Simulation summary

Ca₂GaGe₄Rh₃ (space group No. 115) by r2SCAN meta-GGA → reflectance (450 nm) 46 %, reflectance (550 nm) 49 %, reflectance (633 nm) 56 %, reflectance (650 nm) 59 %
C₂H₄Li₂N₂O₆S (space group No. 14) by r2SCAN+rVV10 → volume 9 Å³ per atom [experimental value: volume 9.63 Å³/atom (110 K, diffraction)]
Cl₉Cs₃Fe₂ (space group No. 164) by r2SCAN+U+rVV10 shifted to the HSE06 gap → onset of direct absorption at 1 per μm 3.07 eV, calculated onset above band gap 0.00 eV, onset of direct absorption at 10 per μm 3.29 eV, direct absorption at 589 nm 0.00 per μm, efficiency of an ideal solar cell 0.5 μm thick by direct absorption 3.7 %
CoO₃Sc perovskite by r2SCAN+U → mean Bader basin volume (Co) 7.0 Å³, mean Bader basin volume (Sc) 8.1 Å³, mean Bader basin volume (O) 10.4 Å³
F₅Ge₄O₂₉Y₁₄ (space group No. 1) by HSE06 hybrid DFT → sizes of the largest moments within atomic spheres (O) 0.83 μB
Ba₂Bi₂KO₇ (space group No. 107) by r2SCAN meta-GGA → plasma frequency 2.58 eV, rms Fermi velocity 6.17 ×10⁵ m/s, resistivity times mean free path 58.3 ×10⁻¹⁶ Ω m², lowest plasma frequency 0.24 eV, highest plasma frequency 3.15 eV, resistivity times mean free path along best axis 39.4 ×10⁻¹⁶ Ω m²
InZr4Te8 (space group R-3m) by r2SCAN+rVV10 → nearest neighbours (Zr–Te) 2.90 Å, nearest neighbours (In–Te) 3.10 Å
calcium hexafluoroplatinate (CaPtF₆) (space group No. 148) by r2SCAN meta-GGA → bulk over shear modulus 1.29, longitudinal sound speed 2.75 km/s, transverse sound speed 1.70 km/s, mean sound speed 1.87 km/s, Debye temperature 228 K, minimum lattice thermal conductivity 0.57 W/(m K)
ordered Hf₁.₅Zr₀.₅Zn (space group No. 123) by r2SCAN meta-GGA → quadrupole coupling size (Zn) 2.83 MHz, highest NQR line (Zn) 0.848 MHz
thorium(IV) sulfide (ThS₂) (space group No. 225) by r2SCAN meta-GGA → nearest neighbours (Th–S) 2.89 Å
Ca₂O₈V₃ (space group No. 173) by r2SCAN+U → electron density of states mass 14 m_e, effective density of conduction states at 300 K 1.2e+21 per cm³, distance to the next conduction band of its spin 0.00 eV, hole mass 8.8 m_e, hole density of states mass 9.9 m_e, effective density of valence states at 300 K 7.8e+20 per cm³
AsCu₃O₆ (space group No. 2) by r2SCAN meta-GGA → mean Bader charge (Cu) 1.31 e, mean Bader charge (As) 2.85 e, mean Bader charge (O) -1.13 e
AcO₂SeY (space group No. 99) by HSE06 hybrid DFT → calculated band gap 4.0 eV
AgCeRbSe₃ (space group No. 63) by r2SCAN+rVV10 → volume 29 Å³ per atom
AuC₂GeSc₄ (space group No. 187) by r2SCAN meta-GGA → elastic constant (C11) 197 GPa, elastic constant (C12) 66.7 GPa, elastic constant (C13) 71.9 GPa, elastic constant (C33) 179 GPa, elastic constant (C44) 50.0 GPa
FeNi₃Se₈ (space group No. 12) by r2SCAN+rVV10 → nearest neighbours (Ni–Se) 2.37 Å, nearest neighbours (Fe–Se) 2.39 Å